Simulation summary

rhombohedral ordered Mg<sub>0.75</sub>Zn<sub>0.25</sub>O (R-3m, No. 166)
functional: HSE
calculated minimum direct band gap: 5.224 eV

orthorhombic ordered Mg<sub>0.25</sub>Cd<sub>0.75</sub>Te (Pmm2, No. 25)
functional: GGA-PBEsol
remark: doubtful
low-frequency dielectric constant: 10.6

In2Bi2Te5 (P-3m1)
functional: vdW-DF-C09
DOS within ~0.2 eV of E<sub>F</sub>: 0.376 states/eV per atom

Ti2TaSb (P4/mmm)
functional: PET-OMAD-S (machine-learned potential)
elastic stiffness coefficient c<sub>44</sub>: 58.93 GPa
Poisson's ratio from the Hill-averaged bulk and shear moduli: 0.326
longitudinal sound velocity v<sub>l</sub> (polycrystalline): 4.583 km/s
polycrystalline transverse sound velocity: 2.328 km/s
Θ<sub>D</sub> (elastic): 298.4 K

trigonal HgBiP (P3m1, No. 156)
functional: PET-OMAD-S (machine-learned potential)
formation energy: 0.09 eV/atom

cubic HfAuMg<sub>2</sub> (F-43m, No. 216)
functional: SCAN
atomic volume: 18.7 Å³/atom

monoclinic KNa<sub>2</sub>SbSe<sub>3</sub>S (Cm, No. 8)
functional: r2SCANh
calculated minimum direct band gap: 2.214 eV

hexagonal palladium silicide
functional: r²SCAN
formation energy: -0.68 eV/atom
experimental value: formation enthalpy -240 kJ/mol (298 K)

Pb3ZnSTe2Se (Pm), +2.4% uniaxial strain along [001], other dimensions held
functional: GGA-PBEsol
remark: doubtful
low-frequency dielectric constant: 37.0

Cu3Au-type NbIr<sub>3</sub>
functional: r²SCAN
atomic volume: 14.8 Å³/atom
experimental value: volume 14.72 Å³/atom (diffraction)

AgCuAl4 (P4/mmm)
functional: HISS
atomic volume: 17.2 Å³/atom

Ti6Mn4FeRu (I4/mmm)
functional: DFT-LDA
net magnetization: 0.00 μB per atom

Lu2HfO5 (Cmcm)
functional: r²SCAN
lowest Γ-point phonon frequency excluding acoustic modes (imaginary reported as negative): 75.80 cm-1
average κ<sub>L</sub> at 300 K: 11.95 W/m·K
directionally averaged lattice thermal conductivity at 300 K without isotope scattering: 11.96 W/m·K

MoN (Pnma)
functional: r²SCAN
DOS within ~0.4 eV of E<sub>F</sub>: 0.377 states/eV per atom

Cu (copper), +2% uniaxial strain along [110]
functional: GFN1-xTB (tight binding)
strain energy per atom: 1.100 meV atom⁻¹
uniaxial normal stress (compression negative): 1.179 GPa

monoclinic TlSbBr<sub>6</sub> (C2/m, No. 12)
functional: GGA-PBEsol
bulk modulus: 6 GPa

monoclinic Ir<sub>4</sub>CuPd<sub>5</sub> (P2/m, No. 10)
functional: PET-MAD-S 1.6 (machine-learned potential)
polycrystalline transverse sound velocity: 2.378 km/s
Θ<sub>D</sub> (elastic): 326.3 K

rhombohedral ordered Mg<sub>0.5</sub>Cd<sub>0.5</sub>Se<sub>0.5</sub>Te<sub>0.5</sub> (R3m, No. 160)
functional: PET-OMAD-S (machine-learned potential)
atomic volume: 30.3 Å³/atom

hexagonal La<sub>3</sub>NiAl<sub>5</sub> (P-62m, No. 189)
functional: r²SCAN
lattice parameter a: 7.243 Å
cell length c: 4.540 Å
mass density: 4.914 g/cm3
mean nearest-neighbour (NN) spacing: 2.843 Å

tetragonal Zr<sub>2</sub>Co (I4/mmm, No. 139)
functional: GGA-PBEsol
DOS within ~0.2 eV of E<sub>F</sub>: 1.082 states/eV per atom
average Fermi velocity: 2.901 10⁵ m/s
spin polarization near the Fermi level: -12.65 %
G<sub>VRH</sub>: 43.73 GPa
polycrystalline Young's modulus (Hill): 117.9 GPa
elastic stiffness coefficient c<sub>11</sub>: 211.3 GPa

orthorhombic TaPd<sub>2</sub> (Immm, No. 71), +2.4% biaxial strain in the (001) plane
functional: HSE
calculated energy gap: 0.00 eV

tetragonal Pb<sub>2</sub>CrO<sub>4</sub> (I4/mmm, No. 139)
functional: GGA-PBEsol
remark: doubtful: the cell is unstable against strain in DFT
elastic stiffness coefficient c<sub>11</sub>: 191.2 GPa
elastic stiffness coefficient c<sub>12</sub>: 153.1 GPa
elastic stiffness coefficient c<sub>13</sub>: 90.99 GPa
elastic stiffness coefficient c<sub>33</sub>: 187.3 GPa
elastic stiffness coefficient c<sub>44</sub>: -49.64 GPa

CuTe2S (Cm), on the lattice of AgTe2S
functional: optB88-vdW
DOS within ~0.2 eV of E<sub>F</sub>: 0.405 states/eV per atom
average Fermi velocity: 4.524 10⁵ m/s
Drude plasma energy ħω_p averaged over directions: 3.197 eV
mean ρ<sub>0</sub> × λ over crystal directions: 27.45 10⁻¹⁶ Ω m²

monoclinic HfSnO<sub>4</sub> (P2<sub>1</sub>/c, No. 14)
functional: HSE06+BSE
BSE refractive index at 589 nm: 2.060